DFT results

Task: estimate the SevenNet-0 (machine-learned potential) result for Ge1 O4 Si1 [I4̄].
Answer: shear modulus (VRH average) 23.77 GPa, isotropic Young's modulus in the Voigt–Reuss–Hill (VRH) scheme 53.87 GPa, elastic stiffness coefficient c11 65.68 GPa, elastic stiffness coefficient c12 -19.44 GPa, elastic stiffness coefficient c13 19.19 GPa and elastic stiffness coefficient c33 65.58 GPa

Task: estimate the DFT-PBEsol result for Au1 Nd1 Pb1 [P6₃/mmc].
Answer: volume per atom 24.8 A^3/atom

Task: estimate the DFT-PBE result for Cd1 Li2 P2 Zn1 [P4̄m2] ([100] axis strained uniaxially by -1%).
Answer: strain energy per atom 0.608 meV atom⁻¹ and axial stress under uniaxial loading (tensile positive) -1.069 GPa

Task: estimate the PBE+D3(BJ) result for Cd2 I1 P1 [R3m] (-1.5% equibiaxial strain in (0001)).
Answer: volume per atom 30.5 A^3/atom

Task: estimate the DFT-PBEsol result for a 2D sheet of Sb1 Sc1 Se1 Te2 (ε_biax = +2% in plane).
Answer: calculated lowest direct band-gap energy E_dir 1.165 eV

Task: estimate the DFT-PBEsol result for O4 Sn1 Te1 [Cmmm].
Answer: volume per atom 13.3 A^3/atom

Q: What does PET-MAD-S 1.6 (machine-learned potential) give for Mg2 S1 Se1 [P4̄m2]?
A: The volume per atom is 24.5 A^3/atom.

When Al (Fm-3m) at ambient pressure is measured, the volume is 16.41 Å³/atom (diffraction).
Task: estimate the DFT (LDA) result for aluminum (Al) (at 3 GPa).
Answer: volume per atom 15.3 A^3/atom